PdCu$_3$As$_2$ [No. 115] was studied in LDA, where its near-Fermi-level density of states (DOS, window half-width ≈ 0.2 eV) equals 0.343 states/eV per atom.

Within MACE-MPA-0 (machine-learned potential), the (11-20) surface of Bh CoPt [P-6m2] (9.4 Å film) is found to have a surface energy σ of 2.06 J/m².

TiNbRu$_4$Al$_2$ [No. 166] was studied in SevenNet-l3i5 (machine-learned potential), where its V/N equals 14.6 Å^3/atom.

The (11-20) face of TaWN$_2$ [No. 156] (4.5 Å film) was studied in PET-OMat-S (machine-learned potential), where its surface energy σ equals 1.17 J/m².

Sr substituting for K in KAlF4 [I-4m2] (1 in 8) was studied in PBE, where its substitution energy E$_{sub}$ equals 0.84 eV.

A 2D sheet of Pt$_3$SSe$_5$ [No. 8] (1 layer) was studied in PET-OMAD-S (machine-learned potential) (remark: doubtful: it includes the strain energy of another functional's geometry), where its E$_f$ equals -0.37 eV per atom.

Within revPBE, the (101) surface of BaZn2P2 [I4/mmm] (3.8 Å film) is found to have an E$_{vac}$ − E$_{VBM}$ of 3.94 eV. When BaZn2P2 (I4/mmm) is measured, the ionisation energy is 4.9 eV (powder, photoelectron yield spectroscopy).

Within LDA, NdMn$_6$Si$_6$ [No. 191] is found to have a net magnetic moment μ of 0.25 Bohr magnetons per atom.

A 2D sheet of AgSbBr$_4$ [No. 10] (2 layers) was studied in LDA, where its CBM depth below vacuum equals 4.98 eV.

The (0001) face of hexagonal Ni$_3$Sn (6.3 Å film) was studied in PBEsol (remark: doubtful), where its near-Fermi-level density of states (DOS, window half-width ≈ 0.2 eV) equals 1.059 states/eV per atom.

Within PBE, the (101) face of CuO (copper(II) oxide) [No. 131] (5.1 Å film) is found to have a surface energy σ of 0.46 J/m².

Within r2SCAN, the (010) face of InBr (indium(I) bromide) [No. 63] (18.1 Å film) is found to have an E$_{vac}$ − E$_{VBM}$ of 4.39 eV.